Calculated properties

HSE06 gives the LuNaPo₂ (112̄0) surface [R3̄m] (6.6 Å film) a calculated Eg^dir of 1.237 eV.
r2SCAN-L gives Cu₃CoYMg [R3m] a density of states within about 0.4 eV of the Fermi energy of 0.683 states/eV per atom and a mixing energy relative to MgYCu₄ and MgYCo₄ in the F4̄3m structure of 62.64 meV atom⁻¹.
r2SCAN predicts that a neutral missing selenium atom (VSe) in a sheet of SiSbSe₃ (30-atom cell) (remark: doubtful) has an electron affinity χ of 4.5 eV.
HSE06 predicts that a neutral scandium-on-yttrium antisite defect (ScY) in Al₃Cu₂NiScY₂ [Amm2] (36-atom cell) has a density of states within about 0.4 eV of the Fermi energy of 0.556 states/eV per atom.
PET-OMat-S (machine-learned potential) gives PdPtFe₂ [P4/mmm] a G_VRH of 127.4 GPa, a VRH Young's modulus of 282.5 GPa, an elastic stiffness c11 of 349.4 GPa, an elastic stiffness c12 of -15.30 GPa, an elastic stiffness c13 of 58.00 GPa and an elastic stiffness c33 of 195.1 GPa.
optB88-vdW predicts that the (101) surface of Ir2AuSi2 [I4/mmm] (3.5 Å film) (remark: doubtful: it includes the strain energy of another functional's geometry) has a surface energy γ of 2.0 J/m².
r2SCAN+D3(BJ) predicts that a zinc dopant on an indium site (ZnIn) in Ga₅InS₆ [P3m1] (1 in 4) (remark: doubtful) has a M_tot per cell of 1 Bohr magnetons.
r2SCAN gives the TaBa₂RbO₅ (100) surface [Immm] (8.1 Å film) a calculated band gap of 2.9 eV.
PBEsol gives a neutral Co-on-Si antisite in GdCo2Si2 [I4/mmm] (40-atom cell) a density of states within about 0.4 eV of the Fermi energy of 0.642 states/eV per atom, a spin polarization near the Fermi level of -0.35 %, a M_tot per cell of 1.154 Bohr magnetons and a max. atomic spin moment ms of 7.018 Bohr magnetons.
PBEsol gives CuMn₂As₂O₈ [P1̄] an elastic-constant Debye temperature TD of 344.6 K.
r2SCAN predicts that a neutral missing tin atom (VSn) in Sn₃CoAg₂Se₈ [R3̄m] (28-atom cell) has a density of states within about 0.4 eV of the Fermi energy of 0.381 states/eV per atom, a spin polarization near the Fermi level of -14.20 %, a M_tot per cell of 1.659 Bohr magnetons and a max. atomic spin moment ms of 0.152 Bohr magnetons.
LDA gives CoIrNb [P6₃/mmc] a lowest zone-center optical phonon frequency (negative if imaginary) of 110.8 cm-1.
LDA gives a phosphorus dopant on a selenium site (P_Se) (site 3 of 4) in a sheet of PtVSe₄ (3.12% P) (remark: doubtful) an electron work function of 4.9 eV.
HSE06 gives CsCN₅O₂ [Cc] a calculated band gap of 4.5 eV.
PBEsol+DMFT gives an aluminum dopant on an antimony site (AlSb) in Ga₃Nb₃Ti₇Sb₃ [P6̄2m] (1 in 6) a highest long-lived on-site d-electron moment in the paramagnetic (PM) phase of 0.228 Bohr magnetons and a maximum equal-time d-shell moment of 1.776 Bohr magnetons.
PBEsol predicts that a (100)-oriented film of PdRh₂La₂ (about 9 Å thick (on the ordered crystal's own axes), with Pr for the outermost La) has a magnetic moment of 0.4 Bohr magnetons per atom.
HSE06 predicts that a neutral missing tantalum atom (VTa) in TaZr₅Sb₂ [C2/c] (32-atom cell) has a density of states within about 0.4 eV of the Fermi energy of 0.725 states/eV per atom.
PBEsol predicts that cubic double perovskite strontium nickel molybdate has a formation energy of -2.3 eV atom⁻¹. In the lab, Sr2NiMoO6 (I4/m) shows a formation enthalpy of -2418 kJ/mol (powder, 298.15 K, drop solution calorimetry).
PBEsol predicts that the Ta₂TiGe₃Si₃ (001) surface [C2] (6.7 Å film) has an electron work function of 4.3 eV.
rVV10 predicts that an ultrathin sheet of SbAt₃ [R3̄] (3 layers) has an orientationally averaged effective hole mass (harmonic average) of 1.732 m0.
LDA gives a carbon dopant on an arsenic site (CAs) in CaSr₂NAs [Imma] (1 in 6) (remark: doubtful: it includes the strain energy of another functional's geometry) an energy of substitution of 6.0 eV.
PBEsol+D3(BJ) predicts that the PbCa₂Br₆ (101̄1) surface [P3̄1m] (9.0 Å film) (remark: doubtful: it includes the strain energy of another functional's geometry) has a surface energy γ of 0.3 J/m².
PBEsol gives a cadmium dopant on a thallium site (CdTl) (next to 2 At and 4 Br) in Tl₄Br₃At [Cmmm] (1 in 16) (remark: doubtful: the moment doesn't fit the electron count, so bands are partly filled on this k-mesh) a M_tot per cell of 0.570 Bohr magnetons and a max. atomic spin moment ms of 0.207 Bohr magnetons.
r2SCAN predicts that ZnCdMgSe₃ [Imm2] has a formation energy of -1.0 eV atom⁻¹.